Calculated properties

formula & symmetry & system & functional & result & experiment \\
\hline
In5PAsSb3 & Imm2 & (010) surface, 6.7 Å film & r2SCAN & ionisation energy 4.8 eV & - \\
TiTaIr$_{2}$Co$_{4}$ & Pmm2 & neutral Co-on-Ti antisite, 32-atom cell, from the pure elements & MACE-MPA-0 (machine-learned potential) & formation energy 2.5 eV & - \\
SiC & P4$_{2}$/mnm & - & N12 & atomic volume 10 Å³/atom & SiC (R3m): volume 10.35 Å³/atom (diffraction) \\
NbNi4 & Imma & - & MACE-MPA-0 (machine-learned potential) & K$_{0}$ 217 GPa & - \\
HgSbAs & R3m & (11-20) surface, 3.9 Å film & PBEsol & workfunction 4.6 eV & - \\
OsSi2 & Cmce & - & HSE06 & calculated max. energy gap near E$_{F}$ 1.489 eV; calculated E$_{LUMO}$ − E$_{HOMO}$ 1.489 eV & band gap 1.4 eV (thermal activation of high-temperature resistivity) \\
KB$_{2}$TaO$_{6}$ & Pmn2$_{1}$ & - & LDA & calculated max. energy gap near E$_{F}$ 3.605 eV; calculated E$_{LUMO}$ − E$_{HOMO}$ 3.605 eV & - \\
stannite-type Cu$_{2}$HgSiTe$_{4}$ & - & As incorporated on the Cu sublattice, 1 in 8 & r2SCAN & a-axis length 6.331 angstrom; cell length c 11.54 angstrom; ⟨d⟩ from the doped site to its 4 NNs 2.852 angstrom; per-atom volume change ΔV/V$_{0}$ 3.222 % & - \\